DFT results

## hcp cobalt metal, [1-100], [0001] shear strain component = +4.5%
AM05 results
computed E_gap: 0.0 eV
measured: unstrained Co (P63/mmc): band gap 0 eV (a metal, no gap)

## In2Ga3BP6 (space group Pmm2)
HISS results
computed E_gap: 1.4 eV

## MgAuGaSe3 (space group Cm)
HISS results
computed E_gap: 1.1 eV

## Rb3NbSe4 (space group I-43m)
r2SCAN-L results
computed E_gap: 2.0 eV

## TiRuFeGe (space group F-43m), +1.5% [001] uniaxial strain
revTPSS results
computed E_gap: 0.2 eV

## Sc2NiZnSi2 (space group Pmm2)
HSE06 results
computed E_gap: 0.0 eV

## Ag2CdVTe4 (space group I-42m), -1% [001] uniaxial strain
HSE06 results
computed E_gap: 0.0 eV

## PbBiVO5 (space group P-1)
HSE06 results
computed E_gap: 4.0 eV